HISS gives La3Zn2 (I4/mmm) a computed Eg of 0.0 eV. HSE06 predicts that MgPt2In (Pmm2) has a lowest ω_opt(Γ) (< 0 if imaginary) of 23.07 cm^-1. HSE06 gives Y4AgAl3 (Pmmm) a lowest ω_opt(Γ) (< 0 if imaginary) of 26.63 cm^-1. SCAN0 gives half-Heusler ZrPdSn ((111) in-plane biaxial strain of -1%) a computed Eg of 1.4 eV. r2SCAN gives LiCaRuGa3 (R3m) (-0.75% biaxial strain in the (0001) plane) a lattice parameter a of 5.403 angstrom, a length of lattice vector c of 12.34 angstrom, a crystal density of 5.704 g/cm^3, an average nearest-neighbor distance of 2.702 angstrom, a minimum first-shell coordination distance d_min of Ca of 3.037 angstrom and a distance from Ca to its farthest first-shell neighbor of 3.241 angstrom. HSE06 predicts that BaWAs3 (C2/m) (at 3 GPa) has a mean density of states in a window of roughly ±0.2 eV centred on EF of 0.233 states/eV per atom. rev-vdW-DF2 gives TiPtAu (I4mm) a mean density of states in a window of roughly ±0.2 eV centred on EF of 0.482 states/eV per atom and an average Fermi velocity of 3.971 10⁵ m/s. HSE06 predicts that trirubidium arsenate (P63) has a conduction-band effective mass of 0.65 m0. PBEsol gives V3Ag2 (I4/mmm) a bulk modulus of 154 GPa. In the lab, Ti2CSi (P63/mmc) shows a = 3.047, c = 12.804 Å (powder XRD). r2SCAN gives Ti2CSi MAX phase a lattice parameter a of 3.047 angstrom, a length of lattice vector c of 12.79 angstrom, a crystal density of 4.386 g/cm^3 and an average nearest-neighbor distance of 2.257 angstrom. HISS predicts that HfTiNi2Ge2 (R3m) has a cell volume per atom of 15 Å^3/atom. PBEsol gives Sn2CN4 (Aea2) a formation energy per atom of 0.3 eV/atom. PBEsol predicts that CsRbAu2F8 (Imm2) has a computed Eg^dir of 2.672 eV. HISS gives Zr4AlAsN2 (P-6m2) (with the lattice vectors of Ti4AlAsN2) a computed Eg of 0.0 eV. r2SCAN predicts that Sc5FeSe6 (P-31m) (remark: not the ground state) has a formation energy per atom of -1.6 eV/atom. HISS predicts that Ag2In (C2/c) has a cell volume per atom of 19 Å^3/atom.